tetragonal AuNPdSr2 (space group P4/mmm, #123) by r2SCAN meta-GGA → colour CIELAB (L*) 67, colour CIELAB (a*) 7, colour CIELAB (b*) -3, colour CIELAB (C*) 7
rhombohedral Be2GeO4 (space group R-3, #148) by r2SCAN shifted to the HSE06 gap → refractive index at 589 nm (across c) 1.70, refractive index at 589 nm (along c) 1.71 [measured: refractive index = 1.72 (powder, at 589 nm, in the basal plane, grain immersion in white light)]
monoclinic In2STe2 (space group C2/m, #12) by r2SCAN+rVV10 → band centre from the valence band top (filled shells, Te 5p) -1.85 eV, electrons per atom (filled shells, S 3p) 4.7, band centre from the valence band top (filled shells, S 3p) -1.98 eV
monoclinic ordered In0.5Ga0.5AlS3 (space group C2/c, #15) by r2SCAN meta-GGA → electrons per atom (filled shells, In 5s) 0.9, band centre from the valence band top (filled shells, In 5s) -5.78 eV, electrons per atom (filled shells, In 5p) 1.4, electrons per atom (filled shells, Ga 4s) 0.9, band centre from the valence band top (filled shells, Ga 4s) -7.56 eV, electrons per atom (filled shells, Ga 4p) 1.6
rhombohedral BrCsITl (space group R3m, #160) by r2SCAN+rVV10 → volume 44 Å³ per atom
C11H10ClN3O (space group P-1) by r2SCAN+rVV10 shifted to the HSE06 gap → refractive index at long wavelengths 1.80, electronic permittivity 3.24, refractive index at 589 nm 1.85, birefringence at long wavelengths 0.446, birefringence at 589 nm 0.511, Abbe number 21
orthorhombic CaGaGe (space group Imm2, #44) by r2SCAN meta-GGA → mean Bader basin volume (Ca) 14.8 Å³, mean Bader basin volume (Ga) 22.2 Å³, mean Bader basin volume (Ge) 29.5 Å³
UMoC2 (space group Pnma) by r2SCAN meta-GGA → interband ε2 (3 eV) 16, interband ε2 (5 eV) 12
trigonal F6InV (space group P-31c, #163) by r2SCAN+U → effective density of valence states at 300 K 2.9e+21 per cm³, distance to the next valence band of its spin 0.00 eV
tetragonal Ag3MgSb4Sr2 (space group P-4m2, #115) by r2SCAN+rVV10 → mean Bader charge (Sr) 1.46 e, mean Bader charge (Mg) 1.56 e, mean Bader charge (Ag) -0.31 e, mean Bader charge (Sb) -0.89 e
orthorhombic F5GaGe (space group Immm, #71) by r2SCAN shifted to the HSE06 gap → refractive index at 589 nm (along a) 1.64, refractive index at 589 nm (along b) 1.61, refractive index at 589 nm (along c) 1.64
Mg30ZnSnO32 (space group P4/mmm), 119Sn Mössbauer spectrum by r2SCAN meta-GGA → isomer shift against CaSnO3 or SnO2 (Sn) 4.20 mm/s, quadrupole splitting (Sn) -0.09 mm/s, field gradient Vzz (Sn) 1.04 ×10²¹ V/m², field gradient's asymmetry (Sn) 0.00
TlBiMnF6 (space group P-31c) by HSE06 hybrid DFT → sizes of the largest moments within atomic spheres (Mn) 4.29 μB
C8H8N2Br2 (space group C2/m) by r2SCAN+rVV10 → mean Bader basin volume (C) 7.9 Å³, mean Bader basin volume (H) 6.0 Å³, mean Bader basin volume (N) 21.6 Å³, mean Bader basin volume (Br) 33.1 Å³
tetragonal Rh3Sb4Sr2Zn (space group P-4m2, #115) by r2SCAN meta-GGA → states at the Fermi level 0.44 per eV per atom
Rb2PaI4Cl2 (space group C2/m) by r2SCAN+rVV10 → sizes of spin moments (with spin-orbit coupling, Pa) 0.86 μB, net spin moment (with spin-orbit coupling) 0.94 μB per formula unit
monoclinic Ga2InZn (space group P21/m, #11) by r2SCAN meta-GGA → reflectance (450 nm) 87 %, reflectance (550 nm) 87 %, reflectance (633 nm) 85 %, reflectance (650 nm) 85 %
triclinic CaCr4O16P4 (space group P1, #1) by r2SCAN+U → gap slope with pressure -19.1 meV/GPa, theoretical gap slope with log volume 1.23 eV, theoretical least direct gap slope with log volume 1.39 eV, log moment slope with log volume 0.08, hydrostatic bulk modulus 64.1 GPa
Cr3TeBr7 (space group P3m1) by r2SCAN+U+rVV10 → field gradient Vzz (Cr) -1.48 ×10²¹ V/m², field gradient's asymmetry (Cr) 0.01, quadrupole coupling size (Cr) 5.37 MHz, highest NQR line (Cr) 2.69 MHz, field gradient Vzz (Te) -9.08 ×10²¹ V/m², field gradient's asymmetry (Te) 0.17
rhombohedral BiF6Ga (space group R-3, #148) by r2SCAN meta-GGA → electron mass (in the ab plane) 0.77 m_e, electron mass (along c) 0.85 m_e
rhombohedral BiMgO3 (space group R3, #146) by r2SCAN+SOC → valence spin splitting 3 meV, conduction spin splitting 0.00 meV, conduction spin splitting coefficient α 0.06 eV Å
orthorhombic AlBa2C4LiN8 (space group P212121, #19) by r2SCAN meta-GGA → electrons per atom (filled shells, Ba 5p) 6.0, band centre from the valence band top (filled shells, Ba 5p) -11.21 eV, electrons per atom (filled shells, Al 3p) 0.9, band centre from the valence band top (filled shells, Al 3p) -5.31 eV, electrons per atom (filled shells, C 2p) 1.9, band centre from the valence band top (filled shells, C 2p) -4.41 eV
orthorhombic GaIn5La6 (space group Cmmm, #65) by r2SCAN meta-GGA → absorption of a small sphere in water (400 to 700 nm) 18 μm²/μm³, absorption of a small sphere in water (700 to 1350 nm) 3.9 μm²/μm³
rhombohedral Br6CsPa (space group R-3m, #166) by r2SCAN+rVV10 shifted to the HSE06 gap → onset of direct absorption at 1 per μm 3.60 eV, theoretical onset above band gap 0.25 eV, onset of direct absorption at 10 per μm 3.65 eV, direct absorption at 589 nm 0.00 per μm, efficiency of an ideal solar cell 0.5 μm thick by direct absorption 0.9 %